Within vdW-DF3-opt2, Gd3Ga5O12 (Ia-3d) is found to have a cell parameter a of 12.421 Å. Experimentally, it has a = 12.383 Å (garnet, single crystal, Czochralski-grown, slightly contaminated during growth). zinc-blende InP (F-43m) was studied in r2SCANh, where its calculated Eg^dir equals 1.52 eV. When InP (F-43m) is measured, the band gap is 1.35 eV (cubic (-43m)). Ba3Sr2Ti5O15 (C2/m) was studied in B3LYP, where its cell parameter a equals 16.886 Å, its b equals 5.634 Å, its c-axis length equals 6.901 Å and its angle β between lattice vectors a and c equals 105.80 deg. SnMnPd2 (Fm-3m, No. 225) was studied in DFT (r2SCAN), where its formation enthalpy equals -0.5 eV/atom. Within optB88-vdW, D022 Ni3V (I4/mmm, No. 139) is found to have a cell parameter a of 3.522 Å and a c-axis length of 7.198 Å. As measured, it has a = 3.543, c = 7.221 Å. CeRu2Si2 (I4/mmm) was studied in r2SCAN+rVV10, where its magnetic moment equals 0.2 μ_B/atom. MnCsBr3 (P63/mmc, No. 194) was studied in DFT (LDA), where its atomic volume equals 29 Å3/atom. When it is measured, the volume is 32.76 Å³/atom (diffraction). Within BLYP, fcc Ag is found to have a C33 of 82.9 GPa, a C44 of 24.8 GPa and a C66 of 24.8 GPa. As measured, it has a C44 of 46.5 GPa (single crystal, 300 K). Within DFT (r2SCAN), CdBiO2Cl (P21/m, No. 11) is found to have a formation enthalpy of -1.4 eV/atom. cubic EuF2 was studied in optB88-vdW (remark: without LO-TO splitting), where its highest optical phonon frequency at Γ equals 281 cm-1. Within r2SCANh, WCaO4 (I41/a, No. 88) is found to have a rigidity modulus μ of the isotropic aggregate of 39.3 GPa, a tensile modulus (isotropic) of 102 GPa, a ν_iso of 0.302, a C11 of 156 GPa, a C12 of 67.9 GPa and a C13 of 48.4 GPa. In the lab, WCaO4 (I41/a) shows a shear modulus of 37.23 GPa (tetragonal, 293 K, Hill average of measured adiabatic single-crystal elastic constants), a Young's modulus of 96 GPa, a Poisson's ratio of 0.293 (tetragonal, 295 K, Hill average of single-crystal elastic constants), a C11 of 141 GPa (scheelite, single crystal, 298 K), a C12 of 55.4 GPa (single crystal, 293 K) and a C13 of 50.4 GPa (single crystal, 293 K). Within PBE+D3, wurtzite CdSe (P63mc, No. 186) is found to have a C33 of 78.9 GPa, a C44 of 11.4 GPa and a C66 of 12.6 GPa. Measurements on CdSe (P63mc) find a C33 of 83.6 GPa (hexagonal), a C44 of 13.17 GPa (hexagonal, single crystal, constant electric field) and a C66 of 14.45 GPa (single crystal, 298 K). eta-Ni3Ti (P63/mmc, No. 194) was studied in LAK, where its cell parameter a equals 5.138 Å and its c-axis length equals 8.355 Å. Experiment gives it a = 5.109, c = 8.299 Å (η (hexagonal)). Within r2SCAN+D3, CaTe2O5 (P21/c, No. 14) is found to have a cell parameter a of 9.386 Å, a b of 5.661 Å, a c-axis length of 11.035 Å and an angle β between lattice vectors a and c of 115.12 deg. PbFe12O19 (P63/mmc) was studied in DFT (r2SCAN), where its energy of cohesion equals 5.17 eV/atom. Within vdW-DF-cx, willemite (Zn2SiO4) is found to have a formation enthalpy of -2.1 eV/atom. As measured, Zn2SiO4 (R-3) has a formation enthalpy of -1636.7 kJ/mol (298 K).